According to B3LYP, triclinic Ag₃PO₄ (P1̄, No. 2) has a calculated largest E_g near the Fermi energy of 2.221 eV and a calculated energy gap between occupied and unoccupied states of 2.221 eV.
At the HSE06+D3(BJ) level, a neutral Se vacancy defect in monoclinic Sb₂OSSe (C2/m, No. 12) (supercell of 30 atoms) shows a calculated largest E_g near the Fermi energy of 1.298 eV and a calculated energy gap between occupied and unoccupied states of 1.298 eV.
Measurements on PbHfO3 (perovskite, Pbam) find a band gap of 3.4 eV (optical measurement). At the DFT (r2SCAN) level, monoclinic PbHfO₃ (P2₁/m, No. 11) shows a calculated largest E_g near the Fermi energy of 2.779 eV and a calculated energy gap between occupied and unoccupied states of 2.779 eV.
According to DFT (r2SCAN), a neutral Cu interstitial in GaAl3B2P6 (C2) (36-atom cell) has a calculated largest E_g near the Fermi energy of 0.834 eV and a calculated energy gap between occupied and unoccupied states of 0.000 eV.
At the rVV10 level, I substituting for Te (next to 3 W) in orthorhombic WMoSe₂Te₂ (Pmm2, No. 25) (substituted fraction x = 1/8) shows a calculated largest E_g near the Fermi energy of 0.481 eV and a calculated energy gap between occupied and unoccupied states of 0.000 eV.
According to MS1, a neutral S vacancy defect in tetragonal Ca₄Sb₂S (I4̄2d, No. 122) (supercell of 28 atoms) has a calculated largest E_g near the Fermi energy of 0.759 eV and a calculated energy gap between occupied and unoccupied states of 0.759 eV.
At the hybrid DFT (HSE06) level, B substituting for C (5-fold site) in monoclinic Mg₂C₃ (C2/m, No. 12) (substituted fraction x = 1/36) shows a calculated largest E_g near the Fermi energy of 1.613 eV and a calculated energy gap between occupied and unoccupied states of 0.000 eV.
According to HISS, cubic LiLuNiSn (F4̄3m, No. 216) has a calculated largest E_g near the Fermi energy of 0.510 eV and a calculated energy gap between occupied and unoccupied states of 0.510 eV.
Experimentally, YNbO4 (C2/c) has a band gap of 4.4 eV (transmittance). According to DD-r2SCANH, fergusonite YNbO4 (C2/c) has a calculated largest E_g near the Fermi energy of 6.063 eV and a calculated energy gap between occupied and unoccupied states of 6.063 eV.
At the DD-PBE0 level, Bi2TiO5 (Cmc21) shows a calculated largest E_g near the Fermi energy of 4.247 eV and a calculated energy gap between occupied and unoccupied states of 4.247 eV.
According to hybrid DFT (HSE06), Al substituting for Zn (next to 4 Se) in tetragonal ordered ZnS₀.₂₅Se₀.₇₅ (P4̄m2, No. 115) (substituted fraction x = 1/16) has a calculated largest E_g near the Fermi energy of 2.435 eV and a calculated energy gap between occupied and unoccupied states of 0.000 eV.
At the DFT (PBEsol) level, a neutral O vacancy defect (3-fold site) in orthorhombic NaAgN₂O₄ (Fdd2, No. 43) (supercell of 32 atoms) (remark: doubtful) shows a calculated largest E_g near the Fermi energy of 1.039 eV.
According to HISS, P substituting for O in tetragonal LuSb₂O₄Cl (P4/mmm, No. 123) (substituted fraction x = 1/16) (remark: doubtful: the cells may differ in a second way, such as a distortion that only some of them made, so their differences needn't come from the stated change) has a calculated largest E_g near the Fermi energy of 1.934 eV and a calculated energy gap between occupied and unoccupied states of 1.934 eV.
According to DD-RSH-CAM, orthorhombic Zn₆S₃Se₂Te (C222, No. 21) has a calculated largest E_g near the Fermi energy of 3.040 eV and a calculated energy gap between occupied and unoccupied states of 3.040 eV.
According to r2SCAN+rVV10+SOC, Cd substituting for Cu in monoclinic ScCuSnS₃ (P2₁/m, No. 11) (substituted fraction x = 1/6) has a calculated largest E_g near the Fermi energy of 1.022 eV and a calculated energy gap between occupied and unoccupied states of 0.000 eV.
According to hybrid DFT (HSE06), Na substituting for Ba in hexagonal BaGaBO₃F₂ (P6₃/m, No. 176) (substituted fraction x = 1/6) has a calculated largest E_g near the Fermi energy of 6.717 eV, a calculated energy gap between occupied and unoccupied states of 0.000 eV, a net μ_spin per cell of 1 μB and a max. atomic spin moment m_s of 0.099 μB.
In experiments on AgGaSe2 (I-42d), the band gap is 1.8 eV (chalcopyrite, 298 K, direct). According to DFT (PBEsol), chalcopyrite AgGaSe₂ (I4̄2d, No. 122) has a calculated largest E_g near the Fermi energy of 0.229 eV and a calculated energy gap between occupied and unoccupied states of 0.229 eV.
According to hybrid DFT (HSE06), a neutral H interstitial in RbH4VO2F4 (C2/c) (24-atom cell) (remark: doubtful) has a calculated largest E_g near the Fermi energy of 3.183 eV.
At the B3PW91 level, a neutral Ti-on-Hf antisite (site 2 of 3) in trigonal Hf₃TiSSe₇ (P3m1, No. 156) (supercell of 36 atoms) shows a calculated largest E_g near the Fermi energy of 1.099 eV and a calculated energy gap between occupied and unoccupied states of 1.099 eV.
According to DFT-LDA, CdZn5SeTe5 (P3m1) has a calculated largest E_g near the Fermi energy of 0.802 eV and a calculated energy gap between occupied and unoccupied states of 0.802 eV.
At the DFT (PBEsol) level, Ga substituting for Al (site 2 of 2) in triclinic ZnAl₂SeTe₃ (P1, No. 1) (doped with 10% gallium) shows a calculated largest E_g near the Fermi energy of 1.401 eV and a calculated energy gap between occupied and unoccupied states of 1.401 eV.
According to r2SCAN+D3(BJ)-ATM, a neutral Cd vacancy defect (site 2 of 2) in monoclinic Mg₃Cd₂Zn₃O₈ (Pm, No. 6) (supercell of 32 atoms) has a calculated largest E_g near the Fermi energy of 1.203 eV and a calculated energy gap between occupied and unoccupied states of 0.217 eV.
At the DFT (r2SCAN) level, B substituting for P in CuPN2 (I-42d) (1 in 8) shows a calculated largest E_g near the Fermi energy of 2.144 eV and a calculated energy gap between occupied and unoccupied states of 0.000 eV.
According to DD-r2SCANH, a neutral Se-on-S antisite (site 3 of 3) in monoclinic Zn₆S₅Se (C2, No. 5) (supercell of 36 atoms) has a calculated largest E_g near the Fermi energy of 3.530 eV and a calculated energy gap between occupied and unoccupied states of 3.530 eV.